[PBE] CoZnO2 (P3m1) (remark: not the ground state): a = 3.253 angstrom, c lattice constant = 5.310 angstrom, density = 5.333 g/cm³, average nearest-neighbor distance ⟨d_NN⟩ = 1.987 angstrom, closest interatomic contact involving cobalt = 1.984 angstrom
[PBEsol] zirconium nitride (P63/mmc), under uniaxial strain of +1% in the [0001] direction: a = 3.162 angstrom, c lattice constant = 5.705 angstrom, density = 7.073 g/cm³, average nearest-neighbor distance ⟨d_NN⟩ = 2.317 angstrom, d_min(N–first shell) = 2.317 angstrom, longest center-to-vertex distance in the N coordination polyhedron = 2.317 angstrom; vs experiment: unstrained ZrN (cubic, Fm-3m): density = 7.32 g/cm³ (293 K)
[PBEsol] LaScTa2O8 (Cm): a = 14.95 angstrom, unit cell dimension b = 3.889 angstrom, c lattice constant = 5.494 angstrom, density = 7.022 g/cm³, average nearest-neighbor distance ⟨d_NN⟩ = 1.976 angstrom, β angle of the conventional unit cell = 94.10 degrees
[PBE+D3(BJ)] InGaSeTe (P-6m2), under biaxial strain of +1% in the (0001) plane: a = 4.085 angstrom, c lattice constant = 16.59 angstrom, density = 5.418 g/cm³, average nearest-neighbor distance ⟨d_NN⟩ = 2.652 angstrom, d_min(Se–first shell) = 2.573 angstrom, longest center-to-vertex distance in the Se coordination polyhedron = 2.573 angstrom
[PBEsol] BeNi (Pm-3m): a = 2.584 angstrom, density = 6.518 g/cm³, average nearest-neighbor distance ⟨d_NN⟩ = 2.238 angstrom; vs experiment: a = 2.61 Å (B2), density = 6.25 g/cm³ (B2)
[PBE] DyCoSi (Pnma): a = 6.944 angstrom, unit cell dimension b = 4.209 angstrom, c lattice constant = 6.739 angstrom, density = 8.414 g/cm³, average nearest-neighbor distance ⟨d_NN⟩ = 2.509 angstrom; vs experiment: a = 6.866, b = 4.158, c = 7.086 Å (single crystal, single-crystal X-ray diffraction, on the paper's own axes)
[PBEsol] Ba4Ti3O10 (Cmce): a = 5.646 angstrom, unit cell dimension b = 5.651 angstrom, c lattice constant = 29.14 angstrom, density = 6.092 g/cm³, average nearest-neighbor distance ⟨d_NN⟩ = 2.135 angstrom, d_min(Ba–first shell) = 2.723 angstrom
[PBEsol] α-cristobalite SiO2 (P43212), at 5 GPa: a = 4.713 angstrom, c lattice constant = 6.367 angstrom, density = 2.822 g/cm³, average nearest-neighbor distance ⟨d_NN⟩ = 1.629 angstrom, d_min(Si–first shell) = 1.629 angstrom, longest center-to-vertex distance in the Si coordination polyhedron = 1.632 angstrom; vs experiment: SiO2 (cristobalite, P41212) at ambient pressure: density = 2.26 g/cm³ (X-ray density, phase in fly ash sintered at 1200 C, X-ray diffraction); SiO2 (α-cristobalite, P41212) at ambient pressure: a = 4.973, c = 6.926 Å
[PBE+U] AgCoGaF6 (P321): a = 9.197 angstrom, c lattice constant = 4.927 angstrom
[PBEsol] CoNiAl2 (Cmmm), under biaxial strain of -0.5% in the (001) plane: a = 5.674 angstrom, unit cell dimension b = 11.42 angstrom, c lattice constant = 2.830 angstrom, density = 6.215 g/cm³, average nearest-neighbor distance ⟨d_NN⟩ = 2.455 angstrom, d_min(Al–first shell) = 2.450 angstrom
[PBEsol] InGa2AlSe6 (R3), under biaxial strain of -1.6% in the (0001) plane: a = 6.455 angstrom, c lattice constant = 17.93 angstrom, density = 5.814 g/cm³, average nearest-neighbor distance ⟨d_NN⟩ = 2.518 angstrom, d_min(Se–first shell) = 2.497 angstrom, longest center-to-vertex distance in the Se coordination polyhedron = 2.832 angstrom
[PBE] SnGeO4 (Pmn21), under biaxial strain of -1% in the (010) plane: a = 3.063 angstrom, unit cell dimension b = 9.452 angstrom, c lattice constant = 4.588 angstrom, density = 6.384 g/cm³, average nearest-neighbor distance ⟨d_NN⟩ = 1.960 angstrom, d_min(Ge–first shell) = 1.913 angstrom
[r2SCAN] NiCuAl5 (Cm): a = 11.90 angstrom, unit cell dimension b = 2.704 angstrom, c lattice constant = 6.410 angstrom, density = 4.278 g/cm³, average nearest-neighbor distance ⟨d_NN⟩ = 2.526 angstrom, β angle of the conventional unit cell = 104.5 degrees
[PBEsol] Sn2Mo2N5F5 (Pm): a = 6.805 angstrom, unit cell dimension b = 3.938 angstrom, c lattice constant = 8.127 angstrom, density = 4.774 g/cm³, average nearest-neighbor distance ⟨d_NN⟩ = 1.930 angstrom, β angle of the conventional unit cell = 108.3 degrees
[PBE] Ni2PAsS2 (P21), under biaxial strain of -1% in the (001) plane: a = 5.572 angstrom, unit cell dimension b = 5.576 angstrom, c lattice constant = 5.674 angstrom, density = 5.414 g/cm³, average nearest-neighbor distance ⟨d_NN⟩ = 2.250 angstrom, d_min(As–first shell) = 2.305 angstrom
[PBE] Ta2VMn (P2/m), +1% biaxial strain in the (001) plane: a = 2.859 angstrom, unit cell dimension b = 4.246 angstrom, c lattice constant = 5.168 angstrom, density = 12.59 g/cm³, average nearest-neighbor distance ⟨d_NN⟩ = 2.640 angstrom, d_min(Mn–first shell) = 2.630 angstrom
[LDA] Hg2ZnTe3 (Imm2), under biaxial strain of +1.5% in the (010) plane: a = 4.505 angstrom, unit cell dimension b = 13.14 angstrom, c lattice constant = 6.393 angstrom, density = 7.455 g/cm³, average nearest-neighbor distance ⟨d_NN⟩ = 2.675 angstrom, d_min(Zn–first shell) = 2.603 angstrom
[PBEsol] purple gold (AuAl2): a = 6.000 angstrom, density = 7.716 g/cm³, average nearest-neighbor distance ⟨d_NN⟩ = 2.598 angstrom; vs experiment: a = 6 Å (face-centred cubic), density = 7.71 g/cm³ (fcc, X-ray density from lattice constant)
[r2SCAN] hcp cadmium: a = 2.963 angstrom, c lattice constant = 5.791 angstrom, density = 8.478 g/cm³, average nearest-neighbor distance ⟨d_NN⟩ = 2.963 angstrom, closest interatomic contact involving cadmium = 2.963 angstrom; vs experiment: a = 2.979, c = 5.618 Å (HCP), density = 8642 kg/m³ (hcp, 299 K)
[PBEsol] Na3LiZn2S4 (Imm2), at 5 GPa: a = 3.774 angstrom, unit cell dimension b = 8.203 angstrom, c lattice constant = 11.20 angstrom, density = 3.209 g/cm³, average nearest-neighbor distance ⟨d_NN⟩ = 2.397 angstrom
[PBEsol] Hf2GeSiO8 (I-4): a = 4.773 angstrom, c lattice constant = 10.41 angstrom, density = 8.199 g/cm³, average nearest-neighbor distance ⟨d_NN⟩ = 1.783 angstrom
[PBEsol] W2MoO9 (P-3m1), under biaxial strain of +2.4% in the (11-20) plane: a = 5.451 angstrom, c lattice constant = 6.742 angstrom, density = 5.944 g/cm³, average nearest-neighbor distance ⟨d_NN⟩ = 1.889 angstrom, d_min(O–first shell) = 1.876 angstrom, longest center-to-vertex distance in the O coordination polyhedron = 2.005 angstrom
[PBEsol] Rh3Co7 (P3m1), +1% biaxial strain in the (0001) plane: a = 2.590 angstrom, c lattice constant = 20.11 angstrom, density = 10.25 g/cm³, average nearest-neighbor distance ⟨d_NN⟩ = 2.471 angstrom, d_min(Rh–first shell) = 2.542 angstrom, longest center-to-vertex distance in the Rh coordination polyhedron = 2.701 angstrom
[PBE] Ga7P4Sb3 (Cm), under biaxial strain of -1.5% in the (001) plane: a = 13.42 angstrom, unit cell dimension b = 4.047 angstrom, c lattice constant = 12.39 angstrom, density = 4.849 g/cm³, average nearest-neighbor distance ⟨d_NN⟩ = 2.432 angstrom, d_min(Sb–first shell) = 2.595 angstrom
[r2SCAN] Hf2CSi (Pmmn), pressure: 12 GPa: a = 3.203 angstrom, unit cell dimension b = 4.976 angstrom, c lattice constant = 7.352 angstrom, density = 11.26 g/cm³, average nearest-neighbor distance ⟨d_NN⟩ = 2.305 angstrom, d_min(Hf–first shell) = 2.230 angstrom
[PBEsol] tetragonal PTO (P4mm), under uniaxial strain of +4.5% in the [110] direction: a = 3.963 angstrom, average nearest-neighbor distance ⟨d_NN⟩ = 2.022 angstrom, d_min(Ti–first shell) = 1.789 angstrom, longest center-to-vertex distance in the Ti coordination polyhedron = 1.998 angstrom; vs experiment: unstrained PbTiO3 (P4mm): a = 3.896 Å (perovskite cell, c/a 1.063)
[PBE] IrCo3Si4 (R3), under uniaxial strain of -1% in the [0001] direction: a = 6.423 angstrom, c lattice constant = 7.784 angstrom, density = 8.623 g/cm³, average nearest-neighbor distance ⟨d_NN⟩ = 2.341 angstrom, d_min(Co–first shell) = 2.308 angstrom, longest center-to-vertex distance in the Co coordination polyhedron = 2.816 angstrom
[PBE] Sc6Ni7Ga16 (Fm-3m): a = 12.14 angstrom
[PBEsol] cadmium silicon arsenide (R3m), under biaxial strain of -1.2% in the (0001) plane: a = 4.048 angstrom, c lattice constant = 20.39 angstrom, density = 4.998 g/cm³, average nearest-neighbor distance ⟨d_NN⟩ = 2.401 angstrom, d_min(As–first shell) = 2.283 angstrom, longest center-to-vertex distance in the As coordination polyhedron = 2.640 angstrom; vs experiment: unstrained CdSiAs2 (chalcopyrite, I-42d): density = 5.12 g/cm³ (from lattice constants)
[PBE] Fe4Hf3Si6 (I4/mmm): a = 3.779 angstrom, c lattice constant = 26.38 angstrom
[PBEsol] BaCaTi2O6 (P4/mmm): a = 3.918 angstrom, c lattice constant = 7.817 angstrom, density = 5.109 g/cm³, average nearest-neighbor distance ⟨d_NN⟩ = 2.099 angstrom, d_min(Ca–first shell) = 2.691 angstrom, longest center-to-vertex distance in the Ca coordination polyhedron = 2.770 angstrom
[r2SCAN] eta-Hf3N2, under biaxial strain of -1% in the (0001) plane: a = 3.176 angstrom, c lattice constant = 23.45 angstrom, density = 13.70 g/cm³, average nearest-neighbor distance ⟨d_NN⟩ = 2.258 angstrom, d_min(N–first shell) = 2.237 angstrom, longest center-to-vertex distance in the N coordination polyhedron = 2.291 angstrom; vs experiment: unstrained Hf3N2 (ε, R-3m): a = 3.206, c = 23.26 Å (X-ray powder diffraction)